LiCuFeSnS4 (Pm), (100) surface by r2SCAN -> surface energy 0.25 J/m²
NaCl-type InP by r2SCAN -> root-mean-square Fermi velocity 7.47 10⁵ m/s, plasma frequency along a 6.28 eV, plasma frequency along b 6.28 eV, plasma frequency along c 6.28 eV
ordered In0.8Al0.2N (Cmc21), (110) face by r2SCAN+rVV10 -> surface energy 1.83 J/m²
AlBa3N3 (C2/m) by r2SCAN -> density 5.87 g/cm³, energy above competing phases 80 meV/atom, cohesive energy 4.30 eV/atom
Mn5Fe3Si16 (Cm) by r2SCAN -> energy above competing phases 16 meV/atom, cohesive energy 4.61 eV/atom
Cl14Co7O24Si12 (P-3) by r2SCAN+U+rVV10 (remark: the magnetic order is undecided) -> largest atomic moment 2.66 μB, magnetisation 0.25 T, lead of parallel spins over the best other order 0.0 meV per magnetic atom
rock-salt NY by HSE06 -> volume 14.6 Å³ per atom [measured: volume 14.50 Å³/atom (diffraction)]
Th3As4 (P4/nmm), (112) surface by r2SCAN -> work function 3.21 eV
NaP3 (C2221) by r2SCAN -> net moment 0.00 μB per atom
MgTi2O4 (P41), gap: own, wavelength: 589, thickness: 30 by r2SCAN+U with independent particles and r2SCAN+U's gap, where absorption reaches 1 per μm -> photon energy at which absorption reaches 1 per μm 1.47 eV
Mg3NiO4 (P4/mmm) by r2SCAN+U -> energy of formation -2.60 eV per atom
GeRu4SnTaY (P4/mmm) by HSE06 -> calculated band gap 0.38 eV
As2Nb3Te2 (R3m) by optB86b-vdW -> energy of formation -0.57 eV per atom
BeN2Na4 (R-3m) by r2SCAN -> shear modulus 26 GPa, Young's modulus 66 GPa
Cu3Ta7O19 (C2), temperature: 300 by HSE06 -> lattice thermal conductivity along c at 300 K by the Boltzmann equation in HSE06 2.84 W/(m K)
InSSe2Zr (P-3m1) by r2SCAN+D3 -> density 5.09 g/cm³, energy above competing phases 58 meV/atom